Simulation summary

Formula; Space group; System; Theory; Remark; Result; measured
O4TiV (010); Cmmm, #65; 6.5 Å film; PBEsol; -; "mean NN distance 1.836 Å; geometric slab thickness excluding atomic radii 5.854 Å; shortest interatomic contact 1.767 Å"; -
CaPbTe2; R-3m; (11-20) surface, 9.0 Å film; PBE0@PBE; -; calculated smallest valence-to-conduction band gap at the same k-point 2.902 eV; -
Co2Fe; P-3m1, #164; -; LDA; -; calculated bandgap energy 0.00 eV; -
W; -; (001) film, about 8 Å thick, with In for the outermost W; PBE+rVV10L; -; E_vac − EF 4.53 eV; -
AlCu3In2O6 (010); C2/m, #12; 4.7 Å film; PBE; -; calculated bandgap energy 0.33 eV; -
3C-SiC; F-43m; In substituting for Si, 1 in 27; PBE; doubtful: the moment doesn't fit the electron count, so bands are partly filled on this k-mesh; "calculated maximum gap around the Fermi energy 1.104 eV; calculated HOMO-LUMO gap 0.000 eV"; undoped SiC (cubic 3C zincblende, F-43m): band gap = 2.4 eV
HfO2; Pca21; (100) surface, 7.8 Å film; PBEsol; -; ionization potential 7.24 eV; -
N8Nb4Ta3V; Cm, #8; -; PBE; -; calculated bandgap energy 0.00 eV; -
AlAs2Ga; Cm, #8; -; PBEsol; -; "GH 39.34 GPa; VRH-averaged elastic modulus E 99.77 GPa; alloy formation enthalpy from the P63mc parent compounds GaAs and AlAs 2.943 meV atom⁻¹"; -
TiCoSi; Pnma; -; LDA; -; density of electronic states g(E) within roughly 0.4 eV on either side of the Fermi level 0.744 states/eV per atom; -
CuBiOTe; P4/nmm; neutral O vacancy, 32-atom cell, from the pure elements; MACE-MPA-0 (machine-learned potential); doubtful; formation energy E_f 3.09 eV; -
AsIn; -; (110)-cut slab, about 11 Å thick; HSE06; -; calculated bandgap energy 1.31 eV; -
OPb; P4/nmm, #129; 2D sheet, 3 layers; HSE06@PBE; -; calculated smallest valence-to-conduction band gap at the same k-point 3.024 eV; bulk OPb (P4/nmm): smallest direct gap = 2.84 eV (300 K, optical absorption)
TiTaNbC3; P3m1; P substituting for C (next to 3 Ta and 3 Ti), 3.7% P; PBEsol; -; density of electronic states g(E) within roughly 0.4 eV on either side of the Fermi level 0.316 states/eV per atom; -
Mo4SSe3Te4; P3m1, #156; Mo(Se)[0] defect (site 3 of 3), 48-atom cell, from the pure elements; vdW-DF-cx; doubtful: it includes the strain energy of another functional's geometry; formation energy E_f 5.16 eV; -
LiSiNO; Pca21; -; WC; -; calculated bandgap energy 5.46 eV; -